DFT results

Crystal & Symmetry & Case & Functional & Remark & Result & observed \\
\hline
cubic perovskite calcium metastannate & Pm$\bar{3}$m & - & rigid-ion Morse (force field) & - & atomic volume 12.9 Å^3/atom & volume 10.97 Å³/atom (diffraction) \\
Mn$_2$CaSrO$_5$ & Pmmm & - & DFT (PBEsol) & - & theoretical density 4.976 g/cm³; average nearest-neighbor distance 2.031 Å; unit-cell parameter a 3.652 Å; unit-cell parameter b 5.381 Å; unit cell dimension c 5.392 Å; avg. 1NN shell distance (Mn site) 1.889 Å & - \\
lithium tellurite (Li$_2$TeO$_3$) & Cc & +1% biaxial strain in the (100) plane, other dimensions held & DFT (PBE) & - & electron effective mass m* 0.93 m_e & - \\
L12 NbRu3 & Pm-3m & - & MACE-MPA-0 (machine-learned potential) & - & G$_H$ 98.31 GPa; aggregate Young's modulus Y (VRH) 260.5 GPa; elastic stiffness c11 343.3 GPa; elastic stiffness c12 200.2 GPa; elastic stiffness c44 121.6 GPa; isotropic Poisson ratio (VRH) 0.325 & - \\
lead zirconate titanate 50/50 (Pb$_2$ZrTiO$_6$) & P4/mmm & at 3 GPa & DFT (PBE) & - & atomic volume 13.4 Å^3/atom & - \\
Pt$_2$VSe$_6$ & C2/m & - & r²SCAN+rVV10 & - & mean density of states in a window of roughly ±0.2 eV centred on E$_F$ 0.365 states/eV per atom; degree of spin polarisation around E$_F$ 45.86 %; maximum local spin moment 1.693 Bohr magnetons & - \\
indium mononitride (InN) & - & +3% biaxial strain in the (0001) plane & HSE06 hybrid DFT & doubtful: the step to a band edge, which was taken from another method's bands, may not hold here & calculated bandgap 0.33 eV & unstrained InN (P63mc): band gap 0.7 eV (300 K, direct) \\
Zn$_3$Cd$_3$STe$_5$ & Cm & -1.5% biaxial strain in the (001) plane, other dimensions held & DFT-LDA & - & hole conductivity effective mass (directional harmonic mean) 0.202 m_e; ΔE vs. the undeformed cell 5.055 meV/atom; mean biaxial stress (tension positive) -1.948 GPa & - \\
Zn$_4$Mg$_2$SSe$_5$ & P3m1 & +0.8% biaxial strain in the (0001) plane & DFT-LDA & - & ΔE vs. the undeformed cell 1.020 meV/atom; mean biaxial stress (tension positive) 0.875 GPa & - \\
Ru$_2$SnPb$_3$O$_9$ & P4/mmm & +1.5% biaxial strain in the (110) plane, other dimensions held & DFT (PBEsol) & - & average nearest-neighbor distance 2.153 Å; shortest center-to-vertex distance in the Ru coordination polyhedron 1.954 Å; maximum first-shell bond length around ruthenium 2.008 Å & - \\
Sn$_2$SiGe$_3$ & P3m1 & - & PET-OMAD-S (machine-learned potential) & - & B$_0$ 55 GPa & - \\
MnFe3Pt2Pd2 & Pmmm & - & MACE-MPA-0 (machine-learned potential) & - & atomic volume 14.1 Å^3/atom & - \\
α-disodium disulfide & P$\bar{6}$2m & +3% uniaxial strain along [11-20], other dimensions held & DFT (PBE) & - & electron effective mass m* 0.36 m_e & - \\
tungsten(IV) sulfide (WS$_2$) & P6$_3$/mmc & -2% biaxial strain in the (0001) plane & DFT-LDA & - & ΔE vs. the undeformed cell 14.50 meV/atom; mean biaxial stress (tension positive) -6.836 GPa & - \\
ZnFeTe$_2$ & P$\bar{4}$m2 & +3.6% uniaxial strain along [110], other dimensions held & rev-vdW-DF2 & - & magnetic moment 0.00 μ_B/atom & - \\
Y2Zr2O5Se2 & I4/mmm & at 4 GPa & DFT (PBEsol) & - & calculated bandgap 1.40 eV & - \\
TiVSi$_2$ & Cmmm & +3% uniaxial strain along [001] & MACE-MPA-0 (machine-learned potential) & - & ΔE vs. the undeformed cell 5.058 meV/atom; uniaxial tensile stress (negative in compression) 3.679 GPa & - \\
CuC$_6$ & P6/mmm & - & r2SCAN meta-GGA & - & mean density of states in a window of roughly ±0.2 eV centred on E$_F$ 0.265 states/eV per atom & - \\
trichromium silicide (Cr$_3$Si) & Pm$\bar{3}$n & -3.6% biaxial strain in the (111) plane, other dimensions held & PET-OMAD-S (machine-learned potential) & - & ΔE vs. the undeformed cell 58.58 meV/atom; mean biaxial stress (tension positive) -26.06 GPa & - \\
niobium diantimonide (NbSb$_2$) & C2/m & -2.4% biaxial strain in the (010) plane & PET-OMAD-S (machine-learned potential) & - & atomic volume 21.6 Å^3/atom & unstrained NbSb2 (C2/m): volume 22.25 Å³/atom (130 K, diffraction) \\
SnSiO$_4$ & P2$_1$/c & -1.2% biaxial strain in the (001) plane & rigid-ion Morse (force field) & - & atomic volume 9.9 Å^3/atom & - \\
TeMoO$_6$ & P4/mbm & at 15 GPa & r2SCAN meta-GGA & - & volumetric strain -8.092 % & - \\
CrLaGe$_3$ & P6$_3$/mmc & no spin & DFT (PBE) & - & unit-cell parameter a 6.230 Å; unit cell dimension c 5.639 Å; theoretical density 7.162 g/cm³; average nearest-neighbor distance 2.624 Å & CrLaGe3 (P63/mmc): a = 6.198, c = 5.765 Å (polycrystal, 295 K, powder X-ray diffraction) \\
Tl3VSe4 & I-43m & - & revTPSS & - & electron effective mass m* 1.38 m_e & - \\
Ga$_2$AlP$_2$As & Imm2 & - & HSE06@PBE & - & calculated bandgap 2.23 eV & - \\
InTaC2 & P63mc & - & DFT (PBEsol) & - & hole conductivity effective mass (directional harmonic mean) 1.343 m_e & - \\
Mo$_3$WO$_{12}$ & Pm & -1.2% biaxial strain in the (001) plane & rVV10 & without LO-TO splitting & highest optical phonon frequency at Γ 1011 cm⁻¹ & - \\
B4 magnesium monosulfide & - & - & DFT (PBE) & - & G$_H$ 19.45 GPa; aggregate Young's modulus Y (VRH) 52.20 GPa; elastic stiffness c11 83.86 GPa; elastic stiffness c12 45.80 GPa; elastic stiffness c13 39.36 GPa & - \\
ZrPtGe & F-43m & - & DFT (PBE) & - & atomic volume 19.9 Å^3/atom & ZrPtGe (Pnma): volume 16.91 Å³/atom (295 K, diffraction) \\
ScInZn$_3$O$_6$ & R3m & +1% uniaxial strain along [11-20] & r2SCAN meta-GGA & - & atomic volume 12.6 Å^3/atom & - \\
Zr$_4$S$_7$Se & R3m & - & PET-MAD-S 1.6 (machine-learned potential) & - & atomic volume 24.3 Å^3/atom & - \\
InCdS$_2$Cl & P2/m & - & DFT-LDA & - & electron effective mass m* 0.18 m_e & - \\